Computed values

As measured, MgMoO4 (C2/m) has a band gap of 4.97 eV (single crystal, optical absorption edge). According to PBE0, β-MgMoO4 has a calculated E_g (direct) of 6.21 eV. At the r2SCAN level, ZrCl4 [P2/c, #13] shows a calculated E_g (direct) of 4.09 eV. At the optB88-vdW level, Na2O2 [P-62m, #189] shows a calculated E_g (direct) of 2.27 eV. According to HSE06, T′-Nd2CuO4 [I4/mmm] (on the r2SCAN+U structure) (remark: 4f levels left out) has a calculated E_g (direct) of 2.76 eV. Measurements on BiSCl (Pnma) find a band gap of 1.89 eV (SbSI type). At the vdW-DF2 level, demicheleite-(Cl) (BiSCl) [Pnma, #62] shows a calculated E_g (direct) of 1.89 eV. At the PBE0 level, Bi2CdS4 [C2/m, #12] shows a calculated E_g (direct) of 2.99 eV. In experiments on CsTmCdTe3 (Cmcm), the band gap is 2.01 eV (orthorhombic). According to HSE06, CsTmCdTe3 [Cmcm] (remark: 4f levels left out) has a calculated E_g (direct) of 2.30 eV. According to BEEF-vdW, tetragonal SrWO4 has a calculated E_g (direct) of 4.50 eV.